DFT results

compound  symmetry  case  experiment  method  remark  result
TiTaW2  P4mm  -  -  GGA-PBEsol  -  cell volume per atom 16.2 A^3/atom
B1 NaF  -  -  volume 12.44 Å³/atom (303 K, diffraction)  PBE+D3(BJ)  -  cell volume per atom 12.4 A^3/atom
TiMoN2  P63/mmc  -  -  GGA-PBEsol  -  mean density of states in a window of roughly ±0.2 eV centred on EF 0.585 states/eV per atom; Voigt–Reuss–Hill shear modulus 224.6 GPa; VRH-averaged elastic modulus E 549.9 GPa; second-order elastic constant C11 572.2 GPa; second-order elastic constant C12 195.2 GPa; second-order elastic constant C13 169.9 GPa
Zr  Fm-3m  -  -  GGA-PBEsol  -  mean density of states in a window of roughly ±0.2 eV centred on EF 1.427 states/eV per atom; average Fermi velocity 5.082 10⁵ m/s; intraband plasma frequency ωp (isotropic average) 6.886 eV; direction-averaged ρλ 5.681 10⁻¹⁶ Ω m²; E − E_hcp 32.77 meV per atom
zinc-blende AlP  F-43m  -1% biaxial strain in the (001) plane  -  PBE+D3  -  cell volume per atom 20.3 A^3/atom
CaMg2C3N6  C2/m  -  -  PET-OMAD-S (machine-learned potential)  -  bulk modulus B0 88 GPa
hcp Mg  -  +0.5% biaxial strain in the (0001) plane  unstrained Mg (hcp, P63/mmc): a = 3.209, c = 5.211 Å (powder, 300 K, X-ray diffraction); unstrained Mg (hexagonal, P63/mmc): density 1.75 g/cm³ (293 K)  GGA-PBEsol  -  cell length a 3.198 Å; c lattice constant 5.128 Å; density 1.778 g/cc; average nearest-neighbor distance ⟨dNN⟩ 3.159 Å; minimum first-shell distance around Mg 3.159 Å; maximum distance from Mg to its first-shell neighbors 3.198 Å
body-centered cubic V  -  +1% biaxial strain in the (001) plane, other dimensions held  unstrained V (Im-3m): resistivity 19.9 μΩ cm (295 K, residual resistivity subtracted); unstrained V (bcc, Im-3m): resistivity 19 μΩ cm (293 K)  GGA-PBEsol  -  phonon-induced electrical resistivity parallel to the basal plane at 300 K 25.78 μΩ·cm; phonon-limited electrical resistivity ρc at 300 K 25.46 μΩ·cm; mean free path le of conduction electrons at 300 K 1.531 nm
GaBP2  P3m1  -  -  GGA-PBEsol  without LO-TO splitting  highest-frequency Γ mode without LO–TO splitting 707 cm^-1
Ga4NAs3  P-43m  -  -  PET-OMAD-S (machine-learned potential)  -  cell volume per atom 19.4 A^3/atom
NbGeSb  P4/nmm  -  -  r²SCAN  -  cell volume per atom 19.1 A^3/atom
wurtzite CdTe  P63mc  -  CdTe (F-43m): volume 34.01 Å³/atom (diffraction)  Stillinger-Weber (force field)  -  cell volume per atom 34.0 A^3/atom